DFT results

According to MACE-MPA-0 (machine-learned potential), Sr$_2$MgReSe$_6$ (Fm-3m) has a ΔH$_f$ of -0.8 eV/atom.

At the DFT-LDA level, V3Se4 (C2/m) shows a DOS within ~0.2 eV of E$_F$ of 0.665 states/eV per atom, an electron spin polarization in an energy window around E$_F$ of 3.94 % and a largest single-site spin moment (m$_{max}$) of 1.434 μB.

At the SevenNet-l3i5 (machine-learned potential) level, Cr$_2$CoGa (Fm-3m) shows a V/N of 12 A^3/atom.

According to DFT (PBEsol), dolomite CaMgC$_2$O$_6$ (R-3) has a V/N of 11 A^3/atom. Experimentally, it has a volume of 10.72 Å³/atom (diffraction).

At the DFT (PBEsol) level, CaLa$_2$FeO$_6$ (R-3) (lattice fixed to that of SrLa$_2$FeO$_6$) shows a largest single-site spin moment (m$_{max}$) of 1.763 μB.

According to DFT-LDA, ordered SnS$_{0.5}$Se$_{0.5}$ (P4/mmm) has a V/N of 24 A^3/atom.

At the r2SCAN meta-GGA level, FeCo$_3$ (Pmm2) shows a DOS within ~0.2 eV of E$_F$ of 1.080 states/eV per atom, a Fermi velocity averaged over the Fermi surface of 2.423 10⁵ m/s, an electron spin polarization in an energy window around E$_F$ of -74.67 % and a largest single-site spin moment (m$_{max}$) of 2.822 μB.

According to PET-OMat-S (machine-learned potential), AlTaW$_2$Mo$_4$ (R-3m) has a ΔH$_f$ of -0.1 eV/atom.

According to DFT (PBEsol), MnCoF$_4$ (Cmmm) (uniaxial strain ε = -0.8% along [100]) has a lattice parameter a of 6.653 angstrom, a lattice parameter b of 6.704 angstrom, a unit cell dimension c of 3.225 angstrom, a density ρ of 4.384 g/cm3, a mean NN distance of 2.024 angstrom and a shortest bond length from F to its first coordination sphere of 1.985 angstrom.

According to MACE-MPA-0 (machine-learned potential), TaMoIr$_3$Co$_3$ (Pm) has a K$_0$ of 285 GPa.

According to PBE+D3(BJ), BiSbSeTe$_2$ (Pm) (+4.5% [010]/[100] shear strain) has an E(ε) − E(0) of 5.465 meV atom⁻¹ and a τ$_{shear}$ of 1.256 GPa.

According to DFT (PBEsol), Zr$_2$VRu$_3$Si$_3$ (Amm2) has a lattice parameter a of 3.634 angstrom, a lattice parameter b of 11.11 angstrom, a unit cell dimension c of 6.621 angstrom, a density ρ of 7.714 g/cm3 and a mean NN distance of 2.507 angstrom.